Measurements on unstrained ZnS (8H, P63mc) find a band gap of 3.83 eV. We ran PBEsol on 8H-ZnS (space group P6₃mc) (-1.5% biaxial strain in the (0001) plane) and found that its calculated E_gap is 2.1 eV.
In the lab, Cd0.75Zn0.25O (alloy, Fm-3m) shows an optical gap of 2.8 eV. We ran PBE on ordered Cd₀.₇₅Zn₀.₂₅O (space group Pm-3m) and found that its calculated E_gap is 0.0 eV.
When unstrained In2O3 (Ia-3) is measured, the optical gap is 3.7 eV. When In2O3 (space group P-4m2) (on the lattice of Gd2O3) is calculated with PBEsol, the calculated E_gap is 0.0 eV.
We ran HSE06@PBE on SnMgSi₂O₇ (space group C2) (+3.38% shear strain between [001] and [010]) and found that its calculated E_gap is 5.1 eV.